crystal, symmetry, case, method, result, expt.
La4PI5, C2/m, -, r²SCAN+rVV10, net magnetic moment μ 0.00 μ_B/atom, -
Al2LiSbO6, Pmn2_1, -, HSE, computed VBM–CBM gap 5.46 eV, -
PbZnRh2Li4, I-42d, -, GGA-PBE, volumetric mass density 7.00 g/cc; E_hull (compound itself excluded from the hull) 5 meV atom⁻¹; E_coh per atom 3.04 eV atom⁻¹; total density of states (TDOS) at EF 0.36 per eV per atom, -
TaHfAlO6, P-31c, -, GGA-PBE, volumetric mass density 7.96 g/cc; E_hull (compound itself excluded from the hull) 67 meV atom⁻¹; E_coh per atom 7.12 eV atom⁻¹, -
iron(II) titanate (FeTiO3), Cc, -, r²SCAN+U, shear modulus 72.8 GPa; Young's modulus E 192 GPa, -
ThAsTe, P4/nmm, -, r²SCAN+rVV10, net magnetic moment μ 0.00 μ_B/atom, -
RuLaAsO, P4/nmm, -, r²SCAN, net magnetic moment μ 0.00 μ_B/atom, -
MoBe2ZnN4, I-4, compare: mixture, BEEF-vdW, BEEF-vdW formation energy -0.495 eV atom⁻¹; formation energy uncertainty from the BEEF-vdW ensemble 0.217 eV atom⁻¹; ensemble uncertainty of the reaction energy for formation from the competing phases 50 meV atom⁻¹; fraction of ensemble samples in which its formation from the competing phases is energetically favourable 11 %, -
NiNpSi2, Cmcm, -, r²SCAN, heat of formation -0.76 eV atom⁻¹, -
CrMnBr4, Fdd2, -, r²SCAN+U+rVV10, net magnetic moment μ 0.67 μ_B/atom, -
BVO (BiVO4), R3, -, GGA-PBE, average volume per atom 41.0 Å3/atom, BiVO4 (Pbcn): volume = 13.46 Å³/atom (diffraction)
L12 FePt3, Pm-3m, -, GGA-PBE, average volume per atom 14.9 Å3/atom, volume = 14.42 Å³/atom (diffraction)